Calculated properties

compound; space group; case; functional; atomic volume [Å³ per atom]; observed
Ca2 O6 P1 Sb1; Fm-3m; P = 4 GPa; PBE; 11.9; -
orthorhombic tridymite (silica); C2221; -; PBEsol; 15.3; volume = 15.08 Å³/atom (diffraction)
MgZnTe2; P3m1; -; PBE+D3; 30.8; -
Br4 Cl2 Rb2 Sn1; I4/mmm; -; MACE-MPA-0 (machine-learned potential); 35.4; -
orthorhombic Ag3Sn; -; ε_[001] = +0.8%, uniaxial; PET-MAD-S 1.6 (machine-learned potential); 18.9; unstrained Ag3Sn (Pmmn): volume = 18.49 Å³/atom (diffraction)
hafnium silicate (HfSiO4); P-3m1; P = 1 GPa; CHGNet 0.3.0 (machine-learned potential); 22.4; HfSiO4 (I41/amd) at ambient pressure: volume = 10.73 Å³/atom (diffraction)
monoclinic dicopper tin trisulfide; -; -; PBE+D3; 20.2; volume = 20.11 Å³/atom (diffraction)
Pb2 Se1 Te1; P4/mmm; ε_[110] = +0.75%, uniaxial; GFN1-xTB (tight binding); 28.5; -
Hf1 Mo1 N2; P-6m2; +2.4% biaxial strain parallel to (11-20); PBE; 11.4; -
O6 Sn1 Sr2 Ti1; Fm-3m; -; MACE-MPA-0 (machine-learned potential); 13.0; -
Al2 Ga1 P3; I-4m2; +1% biaxial strain parallel to (100); PBEsol; 20.6; -
fluorite CdF2; Fm-3m; at 8 GPa; PBE+D3; 12.7; CdF2 (Fm-3m) at ambient pressure: volume = 13.03 Å³/atom (diffraction)
YNdO3; P3m1; -; PBE; 14.6; -
AuInO2; P4mm; -; PBE+D3(BJ); 14.1; -
Mg1 O4 Zn3; Pmm2; -0.75% biaxial strain parallel to (001); BLYP+D3; 12.4; -
Au1 Pb4 Pd1; I422; +2.4% biaxial strain parallel to (001); r2SCAN; 25.5; -